First-principles data

When ScSI [Pmmn] (on the r2SCAN+rVV10 structure) is calculated with evGW0, the theoretical band gap E<sub>g</sub> is 3.7 eV.
We ran hybrid DFT (HSE06) on Nd2Te3 [Pnma] (on the r2SCAN+rVV10 structure) (remark: 4f levels left out) and found that its theoretical band gap E<sub>g</sub> is 0.3 eV. In experiments on Nd2Te3 (Th3P4 type, I-43d), the band gap is 0.6 eV.
We ran QSGW on Rb2TeI6 [Fm-3m] (on the r2SCAN+rVV10 structure) and found that its theoretical band gap E<sub>g</sub> is 2.5 eV. In experiments on Rb2TeI6 (P4/mnc), the optical gap is 1.43 eV (optical).
When cadmium monoantimonide [Pbca] (on the r2SCAN+rVV10 structure) is calculated with QSGW with the vertex, the theoretical band gap E<sub>g</sub> is 0.5 eV. Measurements on it find a band gap of 0.45 eV (300 K, quoted from Ermanis and Miller).
We ran mTASK on TlBiTe2 [R-3m] (on the r2SCAN+rVV10 structure) and found that its theoretical band gap E<sub>g</sub> is 1.1 eV.
We ran r2SCAN+rVV10 on CaZn2N2 [P-3m1] and found that its theoretical band gap E<sub>g</sub> is 1.1 eV. Experimentally, it has a band gap of 1.9 eV (crystalline CaZn2N2, powder, 300 K, optical absorption).
We ran r2SCAN0 on Tm2CdS4 [Fd-3m] (remark: 4f levels left out) and found that its theoretical band gap E<sub>g</sub> is 3.1 eV. In the lab, it shows an optical gap of 2.4 eV (spinel, approximate, optical absorption).
When KSb<sub>5</sub>S<sub>8</sub> [Pc] is calculated with PBE0, the theoretical band gap E<sub>g</sub> is 3.0 eV. In experiments on it, the optical gap is 1.82 eV (crystalline).
We ran LC-ωPBE on empressite (AgTe) (on the r2SCAN+rVV10 structure) and found that its theoretical band gap E<sub>g</sub> is 4.8 eV. Experiment gives it a band gap of 0.73 eV (orthorhombic).
We ran LAK on SrMgF4 [P21] (on the r2SCAN structure) and found that its theoretical band gap E<sub>g</sub> is 7.5 eV.
We ran optB86b-vdW on hexagonal lanthanum sesquioxide [P-3m1] and found that its theoretical band gap E<sub>g</sub> is 3.8 eV. Measurements on it find a band gap of 5.4 eV.
We ran HSEsol on defect stannite HgIn<sub>2</sub>Te<sub>4</sub> and found that its theoretical band gap E<sub>g</sub> is 1.2 eV. When HgIn2Te4 (I-42m) is measured, the band gap is 0.9 eV (defect stannite, single crystal, 300 K, direct, E perpendicular to c, electroreflectance).
When caesium tetrachlorocuprate [Pnma] is calculated with r2SCANh, the theoretical band gap E<sub>g</sub> is 2.0 eV.
We ran DD-RSH-CAM with spin-orbit coupling on rock salt strontium monoselenide [Fm-3m] (on the r2SCAN+rVV10 structure) and found that its theoretical band gap E<sub>g</sub> is 3.6 eV. Experimentally, SrSe (Fm-3m) has a band gap of 3.81 eV (NaCl type, single crystal, 2 K, indirect, X conduction band to Γ valence band).
We ran CAM-B3LYP on Pb<sub>2</sub>Nb<sub>2</sub>O<sub>3</sub>(SeO<sub>3</sub>)<sub>4</sub> [C2/c] (on the r2SCAN structure) and found that its theoretical band gap E<sub>g</sub> is 6.8 eV. When Pb2Nb2O3(SeO3)4 (monoclinic) is measured, the band gap is 3.15 eV.
When ferroelectric LiTaO3 [R3c] (on the r2SCAN structure) is calculated with TASK, the theoretical band gap E<sub>g</sub> is 5.0 eV. As measured, LiTaO3 (R3c) has a band gap of 4.7 eV.